Calculated properties

At the PET-OMAD-S (machine-learned potential) level, ordered Zr$_{0.25}$Ti$_{0.75}$Si in Pmm2, No. 25 shows an E$_f$ of -0.60 eV atom⁻¹.

According to PBEsol, CuBiPCl in Pmn2$_1$, No. 31 has a Debye characteristic temperature from elastic data of 208.4 K.

According to PBE, CdZn$_5$S$_3$Se$_3$ in P3m1, No. 156 ([1$\bar{1}$00]–[11$\bar{2}$0] shear strain: +0.75%) has a CBM effective mass of 0.12 m0.

At the PBE level, Ti3NbN4 in P4/mmm (+2.4% uniaxial strain along [110]) shows a DOS near E$_F$ (about ±0.2 eV) of 0.445 states/eV per atom and a uniaxial stress (tension positive) of 11.75 GPa.

According to SevenNet-l3i5 (machine-learned potential), CdSnO2 in P4mm (remark: doubtful: it includes the strain energy of another functional's geometry) has an E$_f$ of -0.99 eV atom⁻¹.

According to r2SCAN, Cu$_3$TaAs$_2$I$_2$ in Imm2, No. 44 (remark: doubtful: it includes the strain energy of another functional's geometry) has an E − E(Cmm2 ordering) of 214.7 meV/atom.

According to PET-OMat-S (machine-learned potential), AuGaAl in R-3m has a mean atomic volume of 19.1 Å^3/atom.

According to PBEsol, Ti$_4$Al$_2$CN in P$\bar{3}$m1, No. 164 has a DOS near E$_F$ (about ±0.2 eV) of 0.429 states/eV per atom.

According to PBEsol, Ni$_3$Pd$_3$Sn$_2$ in Pmm2, No. 25 has an E$_f$ of -0.32 eV atom⁻¹.

At the MACE-MPA-0+D3(BJ) (machine-learned potential) level, Al$_3$TaO$_7$ in Cmmm, No. 65 shows a mean atomic volume of 10.5 Å^3/atom.

According to PBEsol, NaV$_2$O$_5$ in Pmmn, No. 59 has a mean atomic volume of 12.3 Å^3/atom. Experiment gives it a volume of 12.25 Å³/atom (295 K, diffraction).

According to PET-OMat-S (machine-learned potential), ordered Ge$_{2.5}$Si$_{0.5}$N$_4$ in I$\bar{4}$, No. 82 has a Hill-averaged shear modulus G$_H$ of 107.4 GPa, a polycrystalline Young's modulus (Hill) of 271.8 GPa, an elastic stiffness constant C$_{11}$ of 279.9 GPa, an elastic stiffness constant C$_{12}$ of 151.0 GPa, an elastic stiffness constant C$_{13}$ of 148.5 GPa and an elastic stiffness constant C$_{33}$ of 280.5 GPa.

At the PBEsol level, SnSi$_2$CGe$_2$ in Imm2, No. 44 (-1.2% (001) biaxial strain) shows a lattice parameter a of 3.573 Å, a cell parameter along the b axis of 3.790 Å, a lattice parameter c of 16.64 Å, a theoretical density of 4.894 g/cm3, a mean nearest-neighbor separation of 2.214 Å and a shortest Si–neighbor distance in the first coordination shell of 2.015 Å.

According to LAK, Sc$_2$InN$_3$ in Immm, No. 71 (remark: doubtful) has a harmonic mean of the directional hole effective masses of 0.611 m0.

At the PBEsol level, CoCu$_2$ in Fm$\bar{3}$m, No. 225 (remark: without LO-TO splitting) shows an ω$_{max}$(Γ) of 260 cm^-1.

According to PBEsol, ThGeTe in I4/mmm, No. 139 (remark: without LO-TO splitting) has an ω$_{max}$(Γ) of 189 cm^-1.

According to PBEsol, Ag3Co3Sn2 in P4mm has a theoretical density of 9.972 g/cm3, a mean nearest-neighbor separation of 2.613 Å, a lattice parameter a of 4.020 Å, a lattice parameter c of 7.603 Å and a mean radius of the first coordination shell around the cobalt site of 2.697 Å.

According to PBE, Pb$_2$TiSnO$_6$ in P4/mmm, No. 123 (remark: without LO-TO splitting) has an ω$_{max}$(Γ) of 739 cm^-1.

At the SCAN level, KFe$_2$Sb$_2$ in I4/mmm, No. 139 shows a spin polarization around the Fermi energy of -12.16 % and a largest atomic spin magnetic moment of 2.313 Bohr magnetons.

At the HSE06@PBE level, Si9Ge3N16 in P1 (-1.5% biaxial strain in the (100) plane, other dimensions held) shows a calculated E$_{gap}$ of 5.62 eV.

At the PBEsol level, Zr$_4$CdGeC$_2$ in P$\bar{6}$m2, No. 187 shows a mean atomic volume of 17.0 Å^3/atom.

At the PBEsol level, Hf2Zr3O10 in R-3m (at 4 GPa) shows a lattice parameter a of 3.552 Å, a lattice parameter c of 43.51 Å, a theoretical density of 8.285 g/cm3, a mean nearest-neighbor separation of 2.167 Å, a shortest O–neighbor distance in the first coordination shell of 2.155 Å and a longest O bond length in the first coordination shell of 2.194 Å.

According to PET-OMat-S (machine-learned potential), FeSi (iron monosilicide) in C2/m, No. 12 has an E$_f$ of -0.33 eV atom⁻¹. Experimentally, FeSi (P213) has a formation enthalpy of -18.8 kcal/mol (293 K, aluminium solution calorimetry).

At the r2SCAN level, Cs$_2$AuInBr$_6$ in P4/mmm, No. 123 shows a DOS near E$_F$ (about ±0.2 eV) of 0.090 states/eV per atom.